Calculated properties

Rb11SbTe4 [I4/m] by r2SCAN+rVV10 → density 3.38 g/cm³, energy above competing phases 1 meV/atom, cohesive energy 2.39 eV/atom
Li2Be2O3 [Cmc2_1] by r2SCAN → magnetic moment 0.00 μB/atom
α-gallium(III) fluoride by r2SCAN+rVV10 → bulk modulus 52 GPa [lab value: bulk modulus 28 GPa (powder, angle-dispersive X-ray diffraction up to 10 GPa)]
(010) Bi3HfTiTa11O36 surface [P1] by r2SCAN → surface energy 0.94 J/m2
Gd6AcSc7O14 [R-3] by r2SCAN → largest atomic moment 6.87 μB, magnetisation 0.00 T, lead of parallel spins over the best other order -4 meV per magnetic atom
ThVN3 [Pnma], NSP calculation by r2SCAN → formation energy -1.45 eV/atom
TlNbV2O8 [P2_1/m] by r2SCAN → formation energy -2.43 eV/atom
Al3F11 [C2/m], (010) surface by r2SCAN (remark: may be polar) → surface energy 1.03 J/m2